DFT results

Al3GaZn2O8 (Cm, monoclinic) was studied in SevenNet-l3i5 (machine-learned potential), where its isotropic shear modulus μ (Hill approximation) equals 61.37 GPa and its Young's modulus E in the Hill approximation equals 165.7 GPa.
Within rev-vdW-DF2, InB7N8 (Amm2, orthorhombic) (P = 2 GPa) is found to have a longest N bond length in the first coordination shell of 1.567 Å and a change in cell volume of -4.764 %.
ordered In0.75Ga0.25Se (P3m1, trigonal) was studied in HSE06@PBE, where its computed direct gap E_g,dir equals 0.869 eV.
Within PBE0@PBE, SnMg2SiN4 (C2, monoclinic) is found to have a computed band-gap energy of 4.12 eV.
MoSnLi2O6 (R3, rhombohedral) was studied in PET-OMAD-S (machine-learned potential), where its volume per atom equals 10.4 Å³ per atom.
Within DFT-r2SCAN, Hf3Ge2 (P4/mbm, tetragonal) (biaxial ε_∥ = -1%, (110) plane) is found to have a perpendicular strain ε_⊥ along the (110) normal of 0.730 %.
Within MACE-MPA-0 (machine-learned potential), NiPt3MnFe3 (P2/m, monoclinic) is found to have an isotropic shear modulus μ (Hill approximation) of 82.57 GPa, a Young's modulus E in the Hill approximation of 217.9 GPa, a ν_H of 0.320, a longitudinal wave velocity of the polycrystalline aggregate of 4.869 km s⁻¹, a transverse sound velocity v_t of the polycrystalline aggregate of 2.507 km s⁻¹ and a Θ_D (elastic) of 349.4 K.
Within PET-OMat-S (machine-learned potential), TaNbC (P2/m) is found to have a formation energy of -0.57 eV/atom.
Within CHGNet 0.3.0 (machine-learned potential), corundum-type In2O3 (R-3c) (+1.5% biaxial strain in the (0001) plane) is found to have a volume per atom of 13.4 Å³ per atom. In experiments on unstrained In2O3 (R-3c), the volume is 12.61 Å³/atom (diffraction).
Within DFT-r2SCAN, ordered W0.375Mo0.625 (C2, monoclinic) (biaxial ε_∥ = -1.2%, (001) plane) is found to have an a-axis length of 5.406 Å, a lattice parameter b of 17.65 Å, a c-axis lattice parameter of 2.769 Å, a mass density of 13.73 g/cm³, a mean nearest-neighbour distance of 2.703 Å and a shortest bond length from W to its first coordination sphere of 2.702 Å.
Within DFT-r2SCAN, C15 Al2Sc (biaxial ε_∥ = +3%, (001) plane) is found to have a computed band-gap energy of 0.00 eV. In the lab, unstrained Al2Sc (C15 (Cu2Mg type), Fd-3m) shows a band gap of 0 eV (a metal, no gap).
AlGa2N3 (P3m1, trigonal) (under uniaxial strain of +2.4% in the [0001] direction) was studied in DFT (LDA), where its strain energy E_s equals 7.531 meV/atom and its σ_uniaxial (tensile > 0) equals 9.207 GPa.
HfGeO4 (P-4m2) was studied in DFT-PBE (remark: without LO-TO splitting), where its highest optical phonon frequency at Γ equals 695 cm^-1.
Within DFT-PBEsol, Ti3HfSi2Ge2 (Pm, monoclinic) (P = 3 GPa) is found to have a volume per atom of 15.3 Å³ per atom.
Within DFT-PBE, Fe2BiSbO6 (Cm, monoclinic) (biaxial ε_∥ = +1%, (100) plane) is found to have a longest Sb bond length in the first coordination shell of 2.085 Å and a perpendicular strain ε_⊥ along the (100) normal of -0.213 %.
NbPtSe4 (P2/m) (at 2 GPa) was studied in PBE+D3(BJ), where its a-axis length equals 5.502 Å, its lattice parameter b equals 3.599 Å, its c-axis lattice parameter equals 6.194 Å, its mass density equals 8.177 g/cm³, its mean nearest-neighbour distance equals 2.546 Å and its shortest bond length from Nb to its first coordination sphere equals 2.555 Å.
Within DFT-PBEsol, ordered Ga0.5Al0.5Sb (R3m, rhombohedral) (-2.25% [0001] uniaxial strain, lateral dimensions fixed) is found to have a computed direct gap E_g,dir of 0.150 eV.
silicon carbide (P3m1, trigonal) was studied in HSE06@PBE, where its computed band-gap energy equals 2.69 eV. Experiment gives SiC (6H) a band gap of 3.0 eV (approximate value).
Within rigid-ion Morse (force field), rutile-type zirconia is found to have a volume per atom of 12.8 Å³ per atom. In experiments on ZrO2 (P21/c), the volume is 11.74 Å³/atom (diffraction).
Within GFN1-xTB (tight binding), AlInPAs (P3m1, trigonal) (biaxial ε_∥ = -1.6%, (0001) plane) is found to have a strain energy E_s of 4.681 meV/atom and an average in-plane stress (tensile positive) of -2.049 GPa.
Within DFT-r2SCAN, Bi2ZnSr2 (Ibam, orthorhombic) (under uniaxial strain of +1.2% in the [001] direction) is found to have a longest Bi bond length in the first coordination shell of 2.834 Å and an avg. transverse strain ε_T of -0.245 %.
Within DFT-PBE, Ta3Nb5N8 (Imm2) (+2.4% uniaxial strain along [001]) is found to have a near-Fermi-level density of states (DOS, window half-width ≈ 0.4 eV) of 0.203 states/eV per atom, a strain energy E_s of 9.199 meV/atom and a σ_uniaxial (tensile > 0) of 11.49 GPa.
Cr2Cs6O5 (Cm, monoclinic) (under uniaxial strain of +0.5% in the [100] direction) was studied in DFT-PBE, where its highest spin moment of any atom equals 1.950 μB, its strain energy E_s equals 0.002 meV/atom and its σ_uniaxial (tensile > 0) equals 0.062 GPa.
Within PBE+D3, InAl2Sb3 (P3m1) (+1% uniaxial strain along [0001]) is found to have a strain energy E_s of 0.838 meV/atom and a σ_uniaxial (tensile > 0) of 0.846 GPa.
Ga4TeSeS2 (P3m1, trigonal) was studied in DFT-r2SCAN (remark: doubtful: it includes the strain energy of another functional's geometry), where its formation energy equals -0.61 eV/atom.
Within PET-OMAD-S (machine-learned potential), Al2PSb (R3m) (-2.4% biaxial strain in the (11-20) plane, other dimensions held) is found to have a strain energy E_s of 13.82 meV/atom and an average in-plane stress (tensile positive) of -3.958 GPa.
Sn2ScAuO6 (Pmm2, orthorhombic) was studied in DFT-PBEsol, where its conduction-band effective mass equals 0.27 m_0.
Within PBE+U, FeNd2EuGe2 (Pnma, orthorhombic) (remark: 4f levels left out) is found to have a computed band gap on the k-point mesh, which may exceed the true gap (0 if below 0.1 eV) of 0.00 eV.
Al4AgNi3 (Cmmm, orthorhombic) was studied in PET-OMat-S (machine-learned potential), where its formation energy equals -0.49 eV/atom.
AlY2Sc3N6 (C2/m, monoclinic) was studied in DFT-PBEsol, where its volume per atom equals 11.8 Å³ per atom.
ordered LiCl0.75Br0.25 (Cmmm, orthorhombic) (under uniaxial strain of -3% in the [100] direction) was studied in HSE06@PBE, where its computed band-gap energy equals 6.74 eV.
Within SCAN, MnTiS4 (P2_1/c, monoclinic) (remark: doubtful: it includes the strain energy of another functional's geometry) is found to have a formation energy of -0.80 eV/atom.